Simulation summary

KAgO2 (space group Pmmm) by GGA-PBEsol -> calculated largest E<sub>g</sub> near the Fermi energy 0.667 eV, calculated E<sub>LUMO</sub> − E<sub>HOMO</sub> 0.667 eV
monoclinic In2 Mn1 S6 Zr2 (space group C2/m, no. 12) by OFR2 (remark: not the ground state) -> calculated largest E<sub>g</sub> near the Fermi energy 0.450 eV, calculated E<sub>LUMO</sub> − E<sub>HOMO</sub> 0.450 eV
rhombohedral I1 K1 O3 (space group R3, no. 146) by r2SCAN+rVV10 -> calculated largest E<sub>g</sub> near the Fermi energy 3.336 eV, calculated E<sub>LUMO</sub> − E<sub>HOMO</sub> 3.336 eV [experimental value: I1 K1 O3 (P1): optical gap = 4.02 eV (single crystal, 298 K, optical absorption edge)]
OsHCl6 (space group C2/m), Ir substituting for Os, 1 in 4 by HSE12 (remark: doubtful) -> calculated largest E<sub>g</sub> near the Fermi energy 1.178 eV
monoclinic Gd1 Nb1 O4 (space group C2/c, no. 15), point defect In<sub>Nb</sub>, substitution level 1/4 by HSE -> calculated largest E<sub>g</sub> near the Fermi energy 3.322 eV, calculated E<sub>LUMO</sub> − E<sub>HOMO</sub> 1.765 eV, total spin moment per cell 26 Bohr magnetons, largest on-site spin moment 6.949 Bohr magnetons [experimental value: undoped Gd1 Nb1 O4 (monoclinic fergusonite, C2/c): band gap = 4.93 eV (powder, UV-vis diffuse reflectance)]
SrInP (space group P3m1), Tl substituting for In, 1 in 9 by PBEsol+D3 -> calculated largest E<sub>g</sub> near the Fermi energy 0.552 eV, calculated E<sub>LUMO</sub> − E<sub>HOMO</sub> 0.552 eV
AgBC4N4 (space group P-43m), Cl substituting for C, 1 in 12 by B1WC -> calculated largest E<sub>g</sub> near the Fermi energy 2.640 eV, calculated E<sub>LUMO</sub> − E<sub>HOMO</sub> 2.640 eV, total spin moment per cell 1 Bohr magnetons, largest on-site spin moment 0.608 Bohr magnetons
SnS2 (space group I41/amd), Ru substituting for Sn, 1 in 8 by HSE (remark: doubtful: the cell isn't fully relaxed) -> calculated largest E<sub>g</sub> near the Fermi energy 0.850 eV, calculated E<sub>LUMO</sub> − E<sub>HOMO</sub> 0.850 eV, total spin moment per cell 2 Bohr magnetons, largest on-site spin moment 1.413 Bohr magnetons [experimental value: undoped SnS2 (hexagonal, P-3m1): band gap = 2.3 eV]
ilmenite-type MgGeO<sub>3</sub>, point defect Mn<sub>Mg</sub>, substitution level 1/8 by HSE -> calculated largest E<sub>g</sub> near the Fermi energy 3.937 eV, calculated E<sub>LUMO</sub> − E<sub>HOMO</sub> 3.937 eV, total spin moment per cell 5 Bohr magnetons, largest on-site spin moment 4.562 Bohr magnetons [experimental value: undoped MgGeO3 (Pbca): optical gap = 5.68 eV (polycrystal, 295 K, diffuse reflectance)]
monoclinic As1 F1 O1 (space group P2<sub>1</sub>, no. 4) by DSH -> calculated largest E<sub>g</sub> near the Fermi energy 6.656 eV, calculated E<sub>LUMO</sub> − E<sub>HOMO</sub> 6.656 eV
trigonal Mg1 S3 Zn2 (space group P31m, no. 157), point defect As<sub>S</sub> (next to 4 Zn), substitution level 1/18 by DSH (remark: doubtful: the k-mesh, or the interpolation on it, may be too coarse) -> calculated largest E<sub>g</sub> near the Fermi energy 2.392 eV
monoclinic Ag1 K1 Mg1 Se2 (space group C2/m, no. 12), point defect Ga<sub>Mg</sub>, substitution level 1/6 by LDA -> calculated largest E<sub>g</sub> near the Fermi energy 1.182 eV, calculated E<sub>LUMO</sub> − E<sub>HOMO</sub> 0.000 eV
Cd2Zn3Se2Te3 (space group Cm), I substituting for Se (next to 2 Cd and 2 Zn), 1 in 6 by HSE -> calculated largest E<sub>g</sub> near the Fermi energy 1.669 eV, calculated E<sub>LUMO</sub> − E<sub>HOMO</sub> 0.000 eV
lithium niobate-type MgTiO<sub>3</sub>, point defect Bi<sub>Ti</sub>, substitution level 1/8 by TASK (remark: doubtful) -> calculated largest E<sub>g</sub> near the Fermi energy 1.759 eV [experimental value: undoped MgTiO3 (geikielite, R-3): band gap = 3.7 eV]
monoclinic Ca1 F8 Zn3 (space group Cm, no. 8) by HSE -> calculated largest E<sub>g</sub> near the Fermi energy 6.397 eV, calculated E<sub>LUMO</sub> − E<sub>HOMO</sub> 6.397 eV
CsAlTe2 (space group C2/c), P substituting for Te, 1 in 24 by PBE0-1/3 (remark: doubtful) -> calculated largest E<sub>g</sub> near the Fermi energy 2.542 eV
monoclinic Al12 As23 Ga9 Ge1 In3 (space group Cm, no. 8) by r2SCAN+D3(BJ)-ATM (remark: doubtful) -> calculated largest E<sub>g</sub> near the Fermi energy 0.924 eV
rhombohedral Ga3 In1 S4 (space group R3m, no. 160) by DD-RSH-CAM -> calculated largest E<sub>g</sub> near the Fermi energy 2.539 eV, calculated E<sub>LUMO</sub> − E<sub>HOMO</sub> 2.539 eV
MgTiTa2O8 (space group C2), neutral Ti-on-Ta antisite (8-fold site), 24-atom cell by HSE -> calculated largest E<sub>g</sub> near the Fermi energy 3.555 eV, calculated E<sub>LUMO</sub> − E<sub>HOMO</sub> 0.000 eV, total spin moment per cell 1 Bohr magnetons, largest on-site spin moment 0.141 Bohr magnetons
orthorhombic O16 Pb1 Si2 Sn11 (space group Pmm2, no. 25) by HSE -> calculated largest E<sub>g</sub> near the Fermi energy 2.120 eV, calculated E<sub>LUMO</sub> − E<sub>HOMO</sub> 2.120 eV
Ge1 Se2 Sn1, free-standing 2D crystal by vdW-DF-cx -> calculated largest E<sub>g</sub> near the Fermi energy 0.800 eV, calculated E<sub>LUMO</sub> − E<sub>HOMO</sub> 0.800 eV
NaAgGa2S4 (space group I-4), neutral Ga vacancy (site 2 of 2), 32-atom cell by HSE -> calculated largest E<sub>g</sub> near the Fermi energy 2.241 eV, calculated E<sub>LUMO</sub> − E<sub>HOMO</sub> 0.000 eV, total spin moment per cell 3 Bohr magnetons, largest on-site spin moment 0.274 Bohr magnetons
orthorhombic Ag1 Ga1 S2 (space group Pna2<sub>1</sub>, no. 33), point defect Cl<sub>S</sub> (site 2 of 2), substitution level 1/16 by DD-RSH-CAM -> calculated largest E<sub>g</sub> near the Fermi energy 1.575 eV, calculated E<sub>LUMO</sub> − E<sub>HOMO</sub> 0.739 eV, total spin moment per cell 1 Bohr magnetons, largest on-site spin moment 0.255 Bohr magnetons [experimental value: Ag1 Ga1 S2 (Pna21): band gap = 2.81 eV (nanostructure, UV-vis absorption edge)]
tetragonal As1 B4 P1 Sb2 (space group I-42m, no. 121) by r2SCANh -> calculated largest E<sub>g</sub> near the Fermi energy 1.360 eV, calculated E<sub>LUMO</sub> − E<sub>HOMO</sub> 1.360 eV
trigonal Hf3 S7 Se1 Zr1 (space group P3m1, no. 156) by HSE06+D3(BJ) -> calculated largest E<sub>g</sub> near the Fermi energy 1.082 eV, calculated E<sub>LUMO</sub> − E<sub>HOMO</sub> 1.082 eV
orthorhombic Al2 O3 (space group Pbcn, no. 60), point defect Br<sub>O</sub> (site 1 of 2), substitution level 1/24 by DSH (remark: doubtful: a hybrid seldom loses a moment, so this one has probably kept a false state from its start) -> calculated largest E<sub>g</sub> near the Fermi energy 5.101 eV, calculated E<sub>LUMO</sub> − E<sub>HOMO</sub> 0.000 eV, total spin moment per cell 0.000 Bohr magnetons, largest on-site spin moment 0.000 Bohr magnetons [experimental value: undoped Al2 O3 (α (sapphire), R-3c): band gap = 8.8 eV]
Mg4SeTe3 (space group R3m) by PBE0-1/3 -> calculated largest E<sub>g</sub> near the Fermi energy 3.980 eV, calculated E<sub>LUMO</sub> − E<sub>HOMO</sub> 3.980 eV
Y2CI2 (space group P-3m1), neutral Y vacancy, 45-atom cell by HSE06+D3(BJ) (remark: doubtful) -> calculated largest E<sub>g</sub> near the Fermi energy 0.617 eV
rhombohedral F1 K1 O6 Te3 (space group R-3, no. 148), point defect Ba<sub>K</sub>, substitution level 1/4 by SOGGA -> calculated largest E<sub>g</sub> near the Fermi energy 2.857 eV, calculated E<sub>LUMO</sub> − E<sub>HOMO</sub> 0.000 eV
Mg3Cd3S5Se (space group Pm), neutral Mg vacancy (site 1 of 3), 24-atom cell by TASK (remark: doubtful: the moment doesn't fit the electron count, so bands are partly filled on this k-mesh) -> calculated largest E<sub>g</sub> near the Fermi energy 2.912 eV, calculated E<sub>LUMO</sub> − E<sub>HOMO</sub> 0.000 eV
Ga4 In2 Se1 Te5, free-standing 2D crystal by HSE -> calculated largest E<sub>g</sub> near the Fermi energy 2.151 eV, calculated E<sub>LUMO</sub> − E<sub>HOMO</sub> 2.151 eV
monoclinic Hg2 Se1 Te3 Zn2 (space group Pm, no. 6), point defect P<sub>Se</sub> (site 1 of 2), substitution level 1/4 by HSE -> calculated largest E<sub>g</sub> near the Fermi energy 0.551 eV, calculated E<sub>LUMO</sub> − E<sub>HOMO</sub> 0.000 eV